DFT results

Calculations on HgCd2Br6 in C2/m, #12 with hybrid DFT (HSE06) yield a calculated least direct gap of 3.40 eV.
Calculations on bismuth oxide iodate in Pca21, #29 with r²SCAN+D4 yield a lowest optical vibration at Γ of 46 cm⁻¹, a highest vibration at Γ, with the longitudinal shift of 784 cm⁻¹ and a least principal static permittivity of 17.43.
Calculations on CsP4N7 in Pnma with r²SCAN+rVV10 yield a net magnetic moment of 0.0 μB/atom.
With DFT (PBEsol), we obtain for TiReTc in P-3m1, #164 (wavelength: 633, thickness: 10) a mean absorption of a small sphere in water from 400 to 700 nm of 7.7 μm² per μm³, a mean absorption of a small sphere in water from 700 to 1350 nm of 2.4 μm² per μm³ and a mean ε2 of the transitions between bands from 800 to 2500 nm of 52.3.
Calculations on Na3ScBr6 in P-31c, #163 with DFT (r2SCAN) yield a volume of 30 Å³/atom. Measurements on it find a volume of 29.78 Å³/atom (diffraction).
With hybrid DFT (HSE06), we obtain for Li8GeO6 in P31m, #157 a volume of 9 Å³/atom. Experimentally, Li8GeO6 (P63cm) has a volume of 9.37 Å³/atom (diffraction).
With DFT (r2SCAN), we obtain for TiTa2Re in Fm-3m, #225 a density of 14.87 g/cm³, a cohesive energy of 7.29 eV/atom and a states at Fermi level of 0.66 per eV per atom.
With r²SCAN+rVV10, we obtain for Ba2Sr4N3H3 in Cm, #8 a calculated least direct gap of 2.03 eV.
With DFT (r2SCAN), we obtain for Hf2GeTe2 in P-3m1 a phonon-limited resistivity at 300 K along the best direction in r2SCAN of 19.40 μΩ cm, a ratio of the highest to the lowest resistivity by direction in r2SCAN of 5.03, a phonon-limited resistivity at 77 K by Ziman's formula in r2SCAN of 4.60 μΩ cm, a rise of the phonon-limited resistivity with temperature at 300 K in r2SCAN of 0.356 % per K, a Drude lifetime of the electrons at 300 K in r2SCAN of 15.2 fs and a plasma energy in r2SCAN of 3.49 eV.
Calculations on BaNi2Ge in Pmmn, #59 with DFT (r2SCAN) yield a net magnetic moment of 0.1 μB/atom.
With PBEsol, at 300 K with vibrations, we obtain for Al2BC in R-3m, #166 a volume at 300 K with vibrations by PBEsol of 11.17 Å³ per atom.
Calculations on lanthanum dibromide in I4/mmm, #139 with phonons alone in r²SCAN, at 300 K yield a mean free path of electrons at 300 K in r2SCAN of 7.8 nm.
Calculations on Mg3In2N4 in P-3m1 with a fit to the RPA's screening (on r²SCAN's bands) yield an inverse range of the screening of 1.30 Å⁻¹.
Calculations on Li2CaTiO4 in P3121, #152 with DFT (r2SCAN) yield a net magnetic moment of 0.0 μB/atom.
Calculations on gamma′-gallium(II) selenide in R-3m, #166 with a fit to the RPA's screening (on r²SCAN's bands) yield an inverse range of the screening of 1.20 Å⁻¹.
With DD-RSH-CAM with spin-orbit coupling, we obtain for monoclinic bismuth trioxide a calculated band gap of 3.5 eV. In experiments on it, the band gap is 2.85 eV (α, monoclinic).